According to DFT-PBEsol, rhombohedral Sc$_{4}$PdNi$_{2}$Cu [R$\bar{3}$m, No. 166] ((10$\bar{1}$0) plane strained biaxially by -0.5%) (remark: without LO-TO splitting) has a highest-frequency Γ mode without LO–TO splitting of 260 cm⁻¹.

Experiment gives TlBiS2 (R-3m) at ambient pressure a band gap of 0.4 eV. At the r²SCANh level, TlBiS2 [R-3m] (at 2 GPa) shows a theoretical minimum direct energy gap of 0.918 eV.

At the DFT-PBEsol level, tetragonal Mg$_{2}$CdZnS$_{4}$ [P$\bar{4}$m2, No. 115] (remark: without LO-TO splitting) shows a highest-frequency Γ mode without LO–TO splitting of 400 cm⁻¹.

At the DFT-HSE06 level, orthorhombic Sc$_{2}$SSe$_{2}$ [Immm, No. 71] (+3% (001) biaxial strain, out-of-plane dimension fixed) shows a theoretical electronic band gap of 1.58 eV.

According to DFT-PBEsol, orthorhombic YCuZn [Cmcm, No. 63] has a formation energy from the elements of -0.31 eV atom⁻¹.

At the DFT-PBEsol level, Rb2Mg2PSb [P4mm] shows a bulk modulus of 24 GPa.

At the rev-vdW-DF2 level, TiTaCSe2 [P3m1] shows a density of electronic states g(E) within roughly 0.2 eV on either side of the Fermi level of 0.417 states/eV per atom.

At the DFT-r2SCAN level, hexagonal potassium hydride [P6$_{3}$/mmc, No. 194] shows a theoretical electronic band gap of 3.59 eV.

At the rev-vdW-DF2 level, Au2Ga2SSe3 [C2] (remark: doubtful: this method may have relaxed the cell to another structure than the given one) shows a volume of 23.6 Å^3/atom.

At the DFT-PBEsol level, cubic diamond (carbon) (uniaxial strain ε = -1.2% along [111]) shows an energy relative to the unstrained structure of 3.256 meV atom⁻¹ and a uniaxial tensile stress (negative in compression) of -15.04 GPa.

According to DFT-PBEsol, monoclinic Cs$_{2}$Ac$_{2}$Se$_{3}$S [Pm, No. 6] has a bulk modulus of 33 GPa.

At the HSE12s level, ZrMoTiTe6 [R3] shows a total magnetic moment per atom of 0.27 μB per atom.

According to MACE-MPA-0 (machine-learned potential), TaVCu6Zn4 [I4/mmm] has a volume of 13.2 Å^3/atom.

At the PET-MAD-S 1.6 (machine-learned potential) level, trigonal BaLuPd$_{2}$Ga$_{2}$ [P$\bar{3}$m1, No. 164] shows a bulk modulus of 66 GPa.

According to DFT-HSE06, Ca2HgF6 [Immm] (-1.2% biaxial strain in the (001) plane) has a theoretical electronic band gap of 5.03 eV.

According to PET-OMat-S (machine-learned potential), tetragonal Ta$_{2}$Pd [I4/mmm, No. 139] has a volume of 17.1 Å^3/atom.

At the SevenNet-l3i5 (machine-learned potential) level, triclinic Au$_{4}$Sn$_{3}$GeAs$_{4}$ [P1, No. 1] shows a bulk modulus of 44 GPa.

According to r²SCAN+rVV10, Al2SeS [R3m] has a formation energy from the elements of -0.93 eV atom⁻¹.

According to DFT-HSE06, RbKZnSn [P21/m] (+2.4% biaxial strain in the (001) plane) has a volume of 39.1 Å^3/atom.

At the DFT-r2SCAN level, rhombohedral Li$_{4}$PbSb$_{2}$ [R$\bar{3}$m, No. 166] (remark: without LO-TO splitting) shows a highest-frequency Γ mode without LO–TO splitting of 346 cm⁻¹.

In the lab, NiAl (Pm-3m) shows a density of 5.86 g/cm³. At the DFT-r2SCAN level, cubic nickel monoaluminide [P2$_{1}$3, No. 198] shows a density of 5.931 g cm⁻³, an average nearest-neighbour interatomic distance of 2.389 Å, an a-axis length of 4.578 Å and a ⟨d⟩ from the Al site to its 13 NNs of 2.627 Å.

At the PET-OMat-S (machine-learned potential) level, tetragonal ZrIn$_{2}$Zn [I4/mmm, No. 139] shows a formation energy from the elements of -0.16 eV atom⁻¹.

As measured, LaNbO4 (C2/c) has an optical gap of 4.35 eV (from a fit that allows for excitons, at an unstated temperature, by diffuse reflectance, on a powder). At the r²SCANh level, fergusonite LaNbO4 [C2/c] shows a theoretical minimum direct energy gap of 5.241 eV.

According to SCAN, NiAs-type aluminum arsenide ((0001) plane strained biaxially by -2.4%) (remark: doubtful) has an energy relative to the unstrained structure of 11.72 meV atom⁻¹.